DFT results

Zn3Ge (No. 221) / r²SCAN / density: 7.162 g/cm³ / mean distance to the closest neighbouring atom: 2.803 Å / a-axis length: 3.965 Å / ⟨dNN⟩ (Zn site, 12-fold coordination): 2.803 Å
Y3Ca (No. 25) / r²SCAN / density: 3.652 g/cm³ / mean distance to the closest neighbouring atom: 3.610 Å / a-axis length: 3.681 Å / lattice constant b: 5.848 Å / lattice parameter c: 6.479 Å / d_min(Y–any atom): 3.593 Å
CuZn2Au3Ni6 (No. 12) / GGA-PBEsol / density: 12.56 g/cm³ / mean distance to the closest neighbouring atom: 2.586 Å / a-axis length: 8.923 Å / lattice constant b: 5.280 Å / lattice parameter c: 6.386 Å / lattice angle β of the conventional cell: 92.03 degrees
Sc2Li (P21/m) / r²SCAN / density: 2.369 g/cm³ / mean distance to the closest neighbouring atom: 3.021 Å / average bond length from Li to its 12 closest atoms: 3.164 Å
HfGeO4 (C2221) / GGA-PBEsol / density: 3.472 g/cm³ / mean distance to the closest neighbouring atom: 1.769 Å / a-axis length: 8.447 Å / lattice constant b: 8.448 Å / lattice parameter c: 8.448 Å / ⟨dNN⟩ (Hf site, 4-fold coordination): 1.920 Å
Hf2ZrRu3Fe3Si3 (Imm2) / HSE / density: 10.16 g/cm³ / mean distance to the closest neighbouring atom: 2.602 Å / a-axis length: 4.260 Å / lattice constant b: 12.78 Å / lattice parameter c: 6.025 Å / average bond length from Zr to its 8 closest atoms: 2.612 Å
ScPdCuZn (F-43m) / r²SCAN / density: 7.652 g/cm³ / mean distance to the closest neighbouring atom: 2.703 Å / a-axis length: 6.243 Å / ⟨dNN⟩ (Cu site, 8-fold coordination): 2.703 Å
1T-tantalum ditelluride (No. 164) / r2SCAN+D3(BJ) / density: 8.891 g/cm³ / mean distance to the closest neighbouring atom: 2.788 Å / a-axis length: 3.696 Å / lattice parameter c: 6.884 Å / ⟨dNN⟩ (Te site, 3-fold coordination): 2.788 Å [experiment: TaTe2 (P-3m1): a = 3.7 Å (film, 1 layer, RHEED at room temperature); TaTe2 (phase not stated): density 9.4 g/cm³ (monoclinic)]
Ga2MgSr (No. 160) / r²SCAN / density: 3.997 g/cm³ / mean distance to the closest neighbouring atom: 2.800 Å / a-axis length: 4.378 Å / lattice parameter c: 18.87 Å / ⟨dNN⟩ (Ga site, 6-fold coordination): 2.764 Å
ZnPd2Mg2 (No. 71) / r²SCAN / density: 6.364 g/cm³ / mean distance to the closest neighbouring atom: 2.587 Å / a-axis length: 4.029 Å / lattice constant b: 5.623 Å / lattice parameter c: 7.530 Å / ⟨dNN⟩ (Zn site, 4-fold coordination): 2.499 Å
GaRb4Br5 (No. 79) / HSE / density: 3.309 g/cm³ / mean distance to the closest neighbouring atom: 3.253 Å / a-axis length: 10.83 Å / lattice parameter c: 6.939 Å / ⟨dNN⟩ (Rb site, 6-fold coordination): 3.469 Å
Au2ScSb (No. 123) / GGA-PBEsol / density: 12.12 g/cm³ / a-axis length: 4.149 Å / lattice parameter c: 4.463 Å / ⟨dNN⟩ (Au site, 12-fold coordination): 3.009 Å
MnCo2Al3 (Cmmm) / r²SCAN (remark: not the ground state) / density: 5.738 g/cm³ / mean distance to the closest neighbouring atom: 2.474 Å / a-axis length: 4.131 Å / lattice constant b: 12.40 Å / lattice parameter c: 2.867 Å / ⟨dNN⟩ (Co site, 12-fold coordination): 2.620 Å
Ca4Ir2PdPtZn2 (Cm) / r²SCAN / density: 7.903 g/cm³ / mean distance to the closest neighbouring atom: 2.729 Å / a-axis length: 7.041 Å / lattice constant b: 8.693 Å / lattice parameter c: 7.046 Å / lattice angle β of the conventional cell: 107.8 degrees
In3AsSb2 (No. 25) / r²SCAN / density: 5.574 g/cm³ / mean distance to the closest neighbouring atom: 2.734 Å / a-axis length: 4.531 Å / lattice constant b: 13.62 Å / lattice parameter c: 6.399 Å / ⟨dNN⟩ (In site, 4-fold coordination): 2.777 Å
PbZr3Ca4O12 (No. 229) / r²SCAN / density: 4.914 g/cm³ / mean distance to the closest neighbouring atom: 2.224 Å / a-axis length: 8.258 Å / ⟨dNN⟩ (Ca site, 12-fold coordination): 2.920 Å
Pr2Ag2ZnHgGa4 (C222) / GGA-PBEsol / density: 8.720 g/cm³ / mean distance to the closest neighbouring atom: 2.653 Å / a-axis length: 6.118 Å / lattice constant b: 10.68 Å / lattice parameter c: 6.080 Å / ⟨dNN⟩ (Pr site, 16-fold coordination): 3.356 Å
Al2In2La (No. 139) / GGA-PBEsol / density: 5.929 g/cm³ / mean distance to the closest neighbouring atom: 2.882 Å / average bond length from In to its 5 closest atoms: 2.740 Å
CGeSi3 (No. 160) / r²SCAN / density: 3.402 g/cm³ / mean distance to the closest neighbouring atom: 2.120 Å / a-axis length: 3.574 Å / lattice parameter c: 44.72 Å / ⟨dNN⟩ (C site, 4-fold coordination): 2.091 Å
BiAl2LiO6 (No. 146) / r²SCAN / density: 6.111 g/cm³ / mean distance to the closest neighbouring atom: 1.913 Å / a-axis length: 5.064 Å / lattice parameter c: 13.43 Å / average bond length from Al to its 6 closest atoms: 1.936 Å
PdGeSi (No. 107) / r²SCAN / density: 7.270 g/cm³ / mean distance to the closest neighbouring atom: 2.650 Å / a-axis length: 2.880 Å / lattice parameter c: 11.40 Å / ⟨dNN⟩ (Pd site, 14-fold coordination): 2.922 Å
LaB2C2 (No. 140) / r²SCAN / density: 5.271 g/cm³ / mean distance to the closest neighbouring atom: 1.795 Å / a-axis length: 5.389 Å / lattice parameter c: 8.009 Å / ⟨dNN⟩ (La site, 16-fold coordination): 2.869 Å
InRb2H5 (No. 107) / GGA-PBEsol / density: 3.106 g/cm³ / mean distance to the closest neighbouring atom: 2.113 Å / a-axis length: 6.308 Å / lattice parameter c: 7.814 Å / ⟨dNN⟩ (In site, 4-fold coordination): 1.875 Å
RuTi3 (No. 123) / r²SCAN / density: 6.439 g/cm³ / mean distance to the closest neighbouring atom: 2.693 Å / a-axis length: 3.061 Å / lattice parameter c: 6.736 Å / d_min(Ru–any atom): 2.641 Å